crystal; space group; system; functional; remark; result; observed
tetragonal Hg2CuBSe4; I-4, #82; substitutional Zn on the Cu site (Zn_Cu), site fraction 1/5; HSE06 hybrid DFT; -; "calculated width of the largest electronic gap close to E_F 0.673 eV; calculated energy gap between occupied and unoccupied states 0.000 eV"; -
triclinic RbHSeO4 (rubidium hydrogen selenate); P1, #1; substitutional F on the O site (F_O) (site 5 of 12), 4.17% F-doped; DD-PBE0; doubtful; calculated width of the largest electronic gap close to E_F 5.087 eV; -
B-type scandium sesquioxide; -; -; r²SCAN+D3(BJ); -; "calculated width of the largest electronic gap close to E_F 4.067 eV; calculated energy gap between occupied and unoccupied states 4.067 eV"; Sc2O3 (Ia-3): band gap = 5.7 eV
orthorhombic GaSc3O6; Cmc2_1, #36; -; DD-RSH-CAM; -; "calculated width of the largest electronic gap close to E_F 7.077 eV; calculated energy gap between occupied and unoccupied states 7.077 eV"; -
orthorhombic SrB4O7 (strontium tetraborate); Pmn2_1, #31; substitutional F on the O site (F_O) (site 3 of 4), site fraction 1/28; HSE06 hybrid DFT; -; "calculated width of the largest electronic gap close to E_F 5.015 eV; calculated energy gap between occupied and unoccupied states 3.041 eV; total magnetic moment per cell 1 μB; maximum site-projected spin moment 0.217 μB"; undoped SrB4O7 (orthorhombic Pmn21): optical gap = 10.33 eV (optical absorption edge)
monoclinic AuZn14Cd3Se12Te6; Cm, #8; -; rev-vdW-DF2; -; "calculated width of the largest electronic gap close to E_F 0.356 eV; calculated energy gap between occupied and unoccupied states 0.000 eV"; -
MgZnSe2; Cm; -; HSE06 hybrid DFT; -; "calculated width of the largest electronic gap close to E_F 2.905 eV; calculated energy gap between occupied and unoccupied states 2.905 eV"; -
cinnabar mercury(II) telluride; -; substitutional Co on the Hg site (Co_Hg), site fraction 1/12; r2SCAN meta-GGA; -; "calculated width of the largest electronic gap close to E_F 0.696 eV; calculated energy gap between occupied and unoccupied states 0.696 eV"; undoped HgTe (zincblende, F-43m): band gap = 0.0 eV (298 K, zero-gap, direct)
monoclinic RuLaCa2O6; Pc, #7; -; HSE06 hybrid DFT; not the ground state; "calculated width of the largest electronic gap close to E_F 2.422 eV; calculated energy gap between occupied and unoccupied states 2.422 eV; maximum site-projected spin moment 1.883 μB"; -
monoclinic Zn6S4SeTe; Cm, #8; -; TASK; -; "calculated width of the largest electronic gap close to E_F 2.403 eV; calculated energy gap between occupied and unoccupied states 2.403 eV"; -
chalcopyrite ZnSiP2; I-42d; Pb substituting for Si, 25% Pb; evGW0@r²SCAN; -; "calculated width of the largest electronic gap close to E_F 1.406 eV; calculated energy gap between occupied and unoccupied states 1.406 eV"; undoped ZnSiP2 (chalcopyrite, I-42d): band gap = 2.1 eV
trigonal BiNb2K3O9; P-3m1, #164; substitutional S on the O site (S_O) (next to 2 Nb), site fraction 1/18; DFT (PBEsol); -; "calculated width of the largest electronic gap close to E_F 0.528 eV; calculated energy gap between occupied and unoccupied states 0.000 eV"; -
PbRuTeO6; P312; neutral Pb interstitial, 27-atom cell; PBE0; -; "calculated width of the largest electronic gap close to E_F 1.848 eV; calculated energy gap between occupied and unoccupied states 1.848 eV; total magnetic moment per cell 4 μB; maximum site-projected spin moment 1.482 μB"; -
rhombohedral AlGa5InAs7; R3m, #160; -; GAM; -; "calculated width of the largest electronic gap close to E_F 0.366 eV; calculated energy gap between occupied and unoccupied states 0.366 eV"; -
Na5LaW4O16; I41/a; Hg substituting for Na (6-fold site), 1 in 10; HSEsol; -; "calculated width of the largest electronic gap close to E_F 2.973 eV; calculated energy gap between occupied and unoccupied states 1.245 eV; total magnetic moment per cell 1 μB; maximum site-projected spin moment 0.292 μB"; -
orthorhombic ordered MgS0.25Te0.75; Pmm2, #25; substitutional P on the S site (P_S), site fraction 1/4; r²SCAN+D3(BJ)-ATM; -; "calculated width of the largest electronic gap close to E_F 1.809 eV; calculated energy gap between occupied and unoccupied states 0.523 eV"; -
tetragonal ZnCu2I4; P-42m, #111; neutral antisite Cu on the Zn sublattice (Cu_Zn), 28-atom simulation cell; DFT (PBEsol); -; "calculated width of the largest electronic gap close to E_F 1.453 eV; calculated energy gap between occupied and unoccupied states 0.000 eV"; ZnCu2I4 (I-42m): band gap = 3.1 eV (film, optical absorption)
orthorhombic ordered In0.125Ga0.875P; Amm2, #38; -; CAM-B3LYP; -; "calculated width of the largest electronic gap close to E_F 4.911 eV; calculated energy gap between occupied and unoccupied states 4.911 eV"; -
trigonal ordered In0.875Ga0.125Se0.625S0.375; P3m1, #156; -; HSE06+D3; -; "calculated width of the largest electronic gap close to E_F 1.202 eV; calculated energy gap between occupied and unoccupied states 1.202 eV"; -
V2O5; Cc; neutral H interstitial, 28-atom cell; HSE06 hybrid DFT; -; "calculated width of the largest electronic gap close to E_F 1.767 eV; calculated energy gap between occupied and unoccupied states 0.919 eV; total magnetic moment per cell 1 μB; maximum site-projected spin moment 0.656 μB"; undoped V2O5 (Pmmn): optical gap = 2.31 eV (powder, diffuse reflectance)
hexagonal digallium trisulfide; -; substitutional Bi on the S site (Bi_S) (site 3 of 3), site fraction 1/18; HSE06 hybrid DFT; -; "calculated width of the largest electronic gap close to E_F 1.111 eV; calculated energy gap between occupied and unoccupied states 1.111 eV; total magnetic moment per cell 1 μB; maximum site-projected spin moment 0.312 μB"; undoped Ga2S3 (Cc): band gap = 3.2 eV
rhombohedral Cd5PbSe6; R3, #146; substitutional S on the Se site (S_Se) (site 2 of 4), site fraction 1/24; HSE06 hybrid DFT; -; "calculated width of the largest electronic gap close to E_F 1.280 eV; calculated energy gap between occupied and unoccupied states 1.280 eV"; -
monoclinic Ge12Si19Sb; Cm, #8; -; HSE06 hybrid DFT; -; "calculated width of the largest electronic gap close to E_F 0.628 eV; calculated energy gap between occupied and unoccupied states 0.000 eV"; -
NiO2 (nickel(IV) oxide); -; substitutional S on the O site (S_O) in a sheet, site fraction 1/24; r²SCAN+rVV10; -; "calculated width of the largest electronic gap close to E_F 1.668 eV; calculated energy gap between occupied and unoccupied states 1.668 eV"; -